First-principles data

Compound  Symmetry  System  Method  Remark  Result  measured
tetragonal Mn₃Ta₂O₈  No. 88  -  BEEF-vdW  -  spin moment of Mn 4.18 μB  -
rhombohedral LuCo₃  No. 166  -  DFT-PBE  -  formation energy -0.21 eV per atom  -
β-triniobium octabromide  -  -  BLYP  it relaxed far from the starting structure  highest phonon at Γ with LO-TO splitting 278 cm⁻¹  -
monoclinic titanium tetrachloride (TiCl₄)  No. 14  -  B3LYP  it relaxed far from the starting structure  calculated least direct gap 5.33 eV  -
trigonal cobalt(II) bromide (CoBr₂)  No. 164  -  PBE0  -  static dielectric constant 5.4  -
tetragonal CeCoIn₅  No. 123  -  r2SCAN+rVV10  -  bulk modulus 70 GPa  bulk modulus 72.8 GPa
ErAG (erbium aluminum garnet)  -  -  vdW-DF2  -  lattice constant a 12.202 Å  a = 11.98 Å (garnet)
A-lanthanum oxide  -  -  rev-vdW-DF2  -  volume 16.3 Å³ per atom  La2O3 (Ia-3): volume 18.62 Å³/atom (diffraction)
monoclinic NaCeP₂Se₆  No. 14  -  DFT-HSE06  -  volume 26.5 Å³ per atom  volume 25.52 Å³/atom (293 K, diffraction)
francisite (BiCu₃O₂(SeO₃)₂Cl)  -  -  revPBE  -  formation energy -0.67 eV per atom  -
carlinite (thallium(I) sulfide)  -  -  vdW-DF2  it relaxed far from the starting structure  lattice constant a 13.249 Å; lattice constant c 19.221 Å  a = 12.2, c = 18.17 Å (distorted anti-CdI2 type, synthetic)
anti-CdI2-type tantalum hemicarbide  -  -  OFR2  -  volume 13.7 Å³ per atom  volume 13.77 Å³/atom (293 K, diffraction)
tetragonal thorium oxytelluride (ThOTe)  No. 129  on the r2SCAN structure  PBE0  it relaxed far from the starting structure  calculated least direct gap 2.07 eV  optical gap 1.45 eV (at an unstated temperature, by optical absorption, on a single crystal)
beryllonite (sodium beryllium phosphate)  -  -  DFT-PBE  of the electrons alone, at long wavelengths  refractive index 1.59; birefringence 0.0103  refractive index 1.56 (beryllonite, at 589 nm), size of the birefringence 0.009 (beryllonite, single crystal, at 589 nm)
rhombohedral NaYbS₂  No. 166  -  r2SCAN+rVV10  in its own antiferromagnetic order  magnetic moment 0.00 μB per atom  saturation moment per atom 0.4 μB (in a saturating field, in the basal plane, high-field magnetization)
KPb2Cl5  P21/c  -  MS2  it relaxed far from the starting structure  formation energy -1.44 eV per atom  -